Compound  Space group  Case  Functional  Remark  Result  measured
Ga6 Hf1 Nb1  C2/m, #12  -  DFT-PBEsol  -  density 8.895 g/cm³; mean distance to the nearest neighbour 2.688 Å; lattice constant a 9.636 Å; lattice constant b 3.814 Å; lattice constant c 7.636 Å; β of the conventional cell 113.4 °  -
Cd3 Nb1  Pm-3m, #221  -  DFT-PBEsol  -  lattice constant a 4.226 Å; density 9.467 g/cm³; mean distance to the nearest neighbour 2.988 Å  a = 4.215 Å (diffraction)
tetragonal AgInS2  -  -  MACE-MPA-0+D3(BJ) (machine-learned potential)  -  volume 24.4 Å³ per atom  volume 24.16 Å³/atom (diffraction)
Mn1 Nd1 O3  Pm-3m, #221  -  r2SCAN+rVV10  not the ground state; doubtful: it includes the strain energy of another functional's geometry  formation energy -2.97 eV per atom  -
Nb1 O6 Sr2 V1  P4/mmm, #123  -2.25% (001) biaxial strain  PET-OMat-S (machine-learned potential)  -  energy relative to the unstrained cell 14.32 meV/atom; mean in-plane stress, positive in tension -8.045 GPa  -
luzonite-type Ga0.75Al0.25As  -  at a pressure of 6 GPa  PET-OMAD-S (machine-learned potential)  -  volume 21.1 Å³ per atom  -
ordered Mg0.5Cd0.25Zn0.25O  P4mm, #99  -  SevenNet-l3i5 (machine-learned potential)  -  volume 11.1 Å³ per atom  -
B1 Co2 Ni1  Pnma, #62  +2.25% (001) biaxial strain  DFT-PBEsol  -  lattice constant a 5.270 Å; lattice constant b 6.675 Å; lattice constant c 4.198 Å; density 8.428 g/cm³; mean distance to the nearest neighbour 2.024 Å; shortest distance from Ni to its first shell of neighbours 2.015 Å  -